Computed values

According to an optimally tuned hybrid with spin-orbit coupling, La3SbTe3 (P2_13, no. 198) has a theoretical band gap of 0.9 eV. At the DFT (r2SCAN) level, Pb3CdRu4O14 (Pmna) (remark: the magnetic order is undecided) shows a maximum on-site magnetic moment of 1.13 μB, a spontaneous magnetization of 0.02 T, an abs((N_↑ − N_↓)/(N_↑ + N_↓)) at E_F of 10 % and an energy of the lowest non-ferromagnetic order relative to the ferromagnetic state of -42 meV per magnetic atom. According to DFT (r2SCAN), ordered BeGe0.5Si0.5N2 (Pmn2_1, no. 31) has an interband spacing to the next-higher band at the electron band edge of 1.17 eV, a minimum energy spacing between the highest and second-highest valence bands near the band edge of 0.00 eV, a hole effective mass in the lightest direction of 1.40 mₑ, an effective hole mass m_h* along the direction of largest mass of 2.04 mₑ, an absolute VBM offset between spin channels of 0.00 eV and an energy separation to the next band at the valence band maximum of 0.04 eV. According to DFT (r2SCAN), BiLa2O7Tl (Imma, no. 74) has a ρ_calc of 7.95 g/cm^3, an energy above the lowest-energy combination of other phases of -18 meV atom⁻¹ and an energy of cohesion of 5.15 eV atom⁻¹. According to the study of a defect (r2SCAN, against HSE06's band edges), interstitial H in Sc2(CN2)3 (R-3c) has a defect formation enthalpy at mid-gap E_F under the growth conditions most favourable to the defect of 1.22 eV. According to DFT (r2SCAN), the (10-11) surface of NiAs-type VP (P63/mmc) has a work function Φ of 4.1 eV. At the r2SCAN+rVV10 level, BiO5Tc (P-1, no. 2) shows a theoretical band gap of 2.0 eV. According to r2SCAN+rVV10, Cd2SeS (P213) has a total magnetic moment per atom of 0.0 μB per atom. At the r2SCAN+rVV10 level, CdSb2 (I4122) shows a volume per atom of 31 Å³/atom. According to r2SCAN+rVV10, Ge3F8 (P21/c) has a STH level depth of 3.49 eV, a hole self-trapping energy of 1.50 eV and a hole polaron migration barrier of 0.56 eV. According to r2SCAN+rVV10, the (120) surface of Sc20O19 (I4/m) has a work function Φ of 2.5 eV. According to DFT (r2SCAN), LiMg2Hf4B12H (R3m) has a total magnetic moment per atom of 0.0 μB per atom. According to r2SCAN+rVV10, Mg3HgTe8 (R-3) has a volume per atom of 30 Å³/atom. At the DFT (r2SCAN) level, Ga8HIn8Pd16 (Amm2, no. 38) (spin-unpolarized) shows a formation energy from the elements of -0.6 eV atom⁻¹. At the DFT (r2SCAN) level, Ga2Ge2O7 (P-1, no. 2) shows a bulk modulus B of 223 GPa. According to DFT (r2SCAN), the (010) surface of Mg11GaSe8S4 (P1) (remark: may be polar) has a surface energy γ of 0.6 J m-2. According to DFT (r2SCAN), Pd6BiAs2 (P-62m) has a formation energy from the elements of -0.3 eV atom⁻¹. At the DFT (r2SCAN) level, Mg2N3Ta (P2_1/c, no. 14) shows a formation energy from the elements of -1.3 eV atom⁻¹. At the DFT (r2SCAN) level, a (21-30)-oriented hexagonal copper monosulfide surface shows a surface energy γ of 0.5 J m-2. At the DFT (r2SCAN) level, CCrNb (P4/nmm, no. 129) shows a total magnetic moment per atom of 0.0 μB per atom. In the lab, SiC (R3m) shows a volume of 10.33 Å³/atom (diffraction). At the DFT (r2SCAN) level, silicon carbide (Cmc2_1, no. 36) shows a volume per atom of 10 Å³/atom. At the DFT (r2SCAN) level, CoGaTh (P4/nmm, no. 129) shows a volume per atom of 20 Å³/atom. According to DFT (r2SCAN), HfRu3Al2 (P-3m1) has a bulk modulus B of 213 GPa. At the DFT (r2SCAN) level, C3O2Ti5 (C2/m, no. 12) shows a surface energy for the energetically favored orientation and termination of 1.89 J m-2 and a work function of the most stable termination of the lowest-energy surface of 3.35 eV.